With HISS+SOC, we obtain for ordered SnS<sub>0.2</sub>Se<sub>1.8</sub> (space group P3m1) a calculated minimum direct band gap of 1.769 eV.
Calculations on potassium indium bromide (K<sub>3</sub>In<sub>2</sub>Br<sub>5</sub>) (space group I4/mmm) (-2.4% biaxial strain in the (100) plane) with GW (G0W0@r2SCAN) yield a calculated minimum direct band gap of 2.918 eV.
With SevenNet-l3i5 (machine-learned potential), we obtain for intermetallic TiCo<sub>4</sub>Pt (space group F-43m) (-0.5% biaxial strain in the (111) plane) an E<sub>strain</sub> of 0.509 meV/atom and a ⟨σ<sub>∥</sub>⟩ (tension positive) of -1.347 GPa.
With PET-OMat-S (machine-learned potential), we obtain for TaMoB (space group Cmcm) a formation energy of -0.55 eV per atom.
Calculations on intermetallic YRuZn<sub>4</sub> (space group F-43m) with PET-OMAD-S (machine-learned potential) yield a longitudinal sound speed in the polycrystalline material of 4.792 km/s, a transverse elastic wave velocity in the polycrystal of 2.525 km/s and an elastic Debye temperature θ<sub>D</sub> of 340.5 K.
Calculations on intermetallic Co<sub>2</sub>CuIn<sub>2</sub> (space group I4/mmm) with vdW-DF2 yield a magnetic moment per atom of 0.56 μB/atom.
Experiment gives SnSe (orthorhombic (GeS-type, Pnma)) at ambient pressure a band gap of 0.89 eV (single crystal, 300 K, optical absorption). Calculations on β-SnSe (space group Cmcm) (at 1 GPa) with HSE06 hybrid DFT yield a calculated bandgap energy of 0.39 eV.
Calculations on PdCo2PtGe2 (space group Amm2) (at 1.5 GPa) with HSE12s yield a magnetic moment per atom of 0.00 μB/atom.
With r2SCAN meta-GGA, we obtain for Ta2W3Mo2 (space group R-3m) (+1% biaxial strain in the (0001) plane) a V/N of 16.5 Å³ per atom.
With BEEF-vdW, we obtain for intermetallic Ti<sub>3</sub>NbCo<sub>4</sub> (space group R-3m) an average DOS within approximately ±0.2 eV of the Fermi level of 0.989 states/eV per atom, a spin polarization near E<sub>F</sub> of 10.01 % and a maximum site-projected spin moment of 0.707 μB.
With HSE06 hybrid DFT, we obtain for intermetallic NbPt<sub>2</sub> (space group Fd-3m) an average DOS within approximately ±0.2 eV of the Fermi level of 1.042 states/eV per atom, a G<sub>VRH</sub> of 118.8 GPa, a polycrystalline Young's modulus (Hill) of 310.4 GPa, a stiffness matrix element C11 of 376.6 GPa, a stiffness matrix element C12 of 213.5 GPa and a stiffness matrix element C44 of 152.7 GPa.
With DFT (PBEsol), we obtain for IGZO (space group R3m) (-1.5% biaxial strain in the (11-20) plane) a V/N of 11.6 Å³ per atom.
Calculations on strontium silver zinc phosphide (Sr<sub>3</sub>Ag<sub>2</sub>Zn<sub>2</sub>P<sub>4</sub>) (space group P-3m1) (-1.2% biaxial strain in the (10-10) plane) with r2SCAN meta-GGA yield a V/N of 21.9 Å³ per atom.
Calculations on CO2 (space group R-3m) (at 1 GPa) with r2SCAN+D3(BJ) yield a 50th-percentile optical transition energy of 10.07 eV.
With WC, we obtain for tantalum selenide (Ta<sub>2</sub>Se<sub>3</sub>) (space group P2<sub>1</sub>/m) (+3% biaxial strain in the (001) plane) an average DOS within approximately ±0.2 eV of the Fermi level of 0.440 states/eV per atom.
Calculations on In2S2Se (space group R-3m) with r2SCAN+D3(BJ) yield a stiffness matrix element C13 of 16.52 GPa, a stiffness matrix element C33 of 37.83 GPa, a stiffness matrix element C44 of 13.68 GPa and a ν (Hill average) of 0.257.
In experiments on Sb (Fm-3m), the volume is 24.49 Å³/atom (diffraction). With MS2, we obtain for Sb (space group Fm-3m) a V/N of 25.8 Å³ per atom.
Calculations on Bi2SnTeSe4 (space group P1) with DFT (PBEsol) yield a formation energy of -0.15 eV per atom.
With HSE06 hybrid DFT, we obtain for Sr2Pt3LiAs4 (space group P-4m2) an average DOS within approximately ±0.2 eV of the Fermi level of 0.270 states/eV per atom.
Calculations on intermetallic MnRh<sub>2</sub>Al<sub>4</sub> (space group P4/mmm) (on the lattice of MnRh2Cd4) with BLYP yield a magnetic moment per atom of 0.00 μB/atom.
Calculations on TeAsI (space group P21/m) (+2.4% biaxial strain in the (100) plane, other dimensions held) with DFT-LDA (remark: doubtful) yield an effective mass of electrons of 0.24 m_0.
With r2SCAN+D3(BJ), we obtain for C<sub>2</sub>N<sub>2</sub>SeTe<sub>2</sub> (space group Pnma) (at 1 GPa) a hole effective mass m<sub>h</sub>* harmonically averaged over directions of 0.655 m_0.
With HSEsol, we obtain for Al<sub>2</sub>Fe<sub>6</sub>NP (space group C2/m) a magnetic moment per atom of 1.67 μB/atom.
Calculations on ordered Hf<sub>0.75</sub>Zr<sub>0.25</sub>O<sub>2</sub> (space group I-42m) (+2% biaxial strain in the (001) plane) with r2SCAN meta-GGA (remark: without LO-TO splitting) yield a highest optical phonon frequency at Γ of 683 cm-1.